With PET-OMAD-S (machine-learned potential), we obtain for HfV2B6 (R-3m) a bulk modulus of 246 GPa.
Calculations on CsCl-type RuZr (+3% biaxial strain in the (001) plane) with r²SCAN (remark: doubtful) yield a mean Fermi velocity of 5.904 10⁵ m/s.
Calculations on Pd₂YSi₂ (No. 139) with PET-OMAD-S (machine-learned potential) yield a shear modulus (Hill average) of 52.52 GPa, a Young's modulus (Hill average) of 139.3 GPa, an elastic constant C11 of 190.9 GPa, an elastic constant C12 of 77.43 GPa, an elastic constant C13 of 118.7 GPa and an elastic constant C33 of 208.7 GPa.
Calculations on Pt2CuIn (P4/mmm) with r²SCAN yield a volume of 15.5 Å³/atom.
Calculations on Sr₂NH (No. 166) with PBEsol on HSE06 bands + SOC yield an electron mobility at 300 K (mean over directions) of 64.07 cm²/(V s), an electron mobility at 300 K (in the basal plane) of 66.41 cm²/(V s) and an electron mobility at 300 K (along c) of 59.38 cm²/(V s).
Calculations on rock-salt InN (Fm-3m) with PET-OMAD-S (machine-learned potential) (remark: without LO-TO splitting) yield a highest zone-center phonon of 296 cm-1. As measured, InN (F-43m) has a highest zone-centre phonon of 457 cm⁻¹ (film, Raman scattering).
With vdW-DF-cx, we obtain for TaWMoIr (F-43m) a volume of 15.8 Å³/atom.
With WC, we obtain for CaCu2Si2 (I4/mmm) (on the lattice of SrCu2Si2) a density of states within about 0.2 eV of the Fermi level of 0.313 states/eV per atom.
Calculations on rutile SnO2 (P42/mnm) (+2.25% biaxial strain in the (001) plane, other dimensions held) with GGA-PBEsol yield a mean distance to the nearest neighbour of 2.085 Å, a shortest distance from O to its first shell of neighbours of 2.085 Å and a longest distance from O to its first shell of neighbours of 2.120 Å.
With PET-MAD-S 1.6 (machine-learned potential), we obtain for ZnSe (+0.75% biaxial strain in the (001) plane) a volume of 22.9 Å³/atom. Measurements on unstrained ZnSe (F-43m) find a volume of 22.55 Å³/atom (diffraction).
With PET-OMAD-S (machine-learned potential), we obtain for CdHgTe2 (P-4m2) (remark: without LO-TO splitting) a highest zone-center phonon of 146 cm-1.
Calculations on hexagonal VB₂ with GGA-PBE yield an elastic Debye temperature of 1134 K. Experimentally, VB2 (P6/mmm) has a Debye temperature of 880 K.
Calculations on hexagonal La₂O₃ (No. 164) (-1.2% uniaxial strain along [0001]) with LAK yield an electron effective mass of 1.27 m_e.
With r²SCAN, we obtain for GeO2 (I41/amd) an energy relative to the rutile structure of 83.06 meV/atom.
Calculations on NaN3 (R-3m) (+3% uniaxial strain along [11-20]) with HSE06@PBE (remark: doubtful: the cells may differ in a second way, such as a distortion that only some of them made, so their differences needn't come from the stated change) yield a calculated band gap of 5.29 eV.
Calculations on A15 AuZr₃ (No. 223) with GGA-PBEsol yield a resistivity at 300 K of 48.5 μΩ cm.